Calculated properties

Li4Zn3 [R-3m], started as R-3m; PET-OMAD-S (machine-learned potential); mean atomic volume 15 Å³/atom
zirconium pentatelluride (ZrTe5) [Cmcm], -1% biaxial strain in the (001) plane; SCAN+rVV10; mean atomic volume 33 Å³/atom
S2Se4SnTa2 [P3m1]; rev-vdW-DF2; mean atomic volume 23 Å³/atom
calcium dihydride (CaH2) [Fm-3m]; HSE06; mean atomic volume 13 Å³/atom; vs lab value: CaH2 (Pnma): volume 11.98 Å³/atom (diffraction)
NbSe8Sn2Ti [P3m1]; HSE06+D3(BJ); mean atomic volume 22 Å³/atom
Sb3Sc2Y [I4/mmm]; vdW-DF3-opt1; mean atomic volume 26 Å³/atom
Ti4Mo3 [Cm], +1% biaxial strain in the (010) plane; EAM (force field); mean atomic volume 17 Å³/atom
Ga2Li2SSe3 [Fmm2]; PBEsol; mean atomic volume 20 Å³/atom
AsIn2Sb [Pmc21]; PBEsol; mean atomic volume 31 Å³/atom
ZnGeH6 [R-3]; rMS-RPBEl; mean atomic volume 10 Å³/atom
CdN2Ti [I-42d]; r²SCAN; mean atomic volume 14 Å³/atom
Cu4InMg3 [I4/mmm]; PET-OMat-S (machine-learned potential); mean atomic volume 16 Å³/atom
indium monobismuthide (InBi) [P-6m2]; r²SCAN; mean atomic volume 30 Å³/atom; vs lab value: InBi (P4/nmm): volume 29.88 Å³/atom (diffraction)
C12H12S4 [P21/c], at 2 GPa; rVV10 (remark: doubtful: the cell isn't fully relaxed); mean atomic volume 9 Å³/atom; vs lab value: C12H12S4 (P21/c) at ambient pressure: volume 10.66 Å³/atom (296 K, diffraction)
Ga2Hf6Ni [P-62m]; AM05; mean atomic volume 19 Å³/atom
chromium heminitride (Cr2N) [I41/amd]; MS-B86bl; mean atomic volume 9 Å³/atom; vs lab value: Cr2N (P-31m): volume 9.97 Å³/atom (diffraction)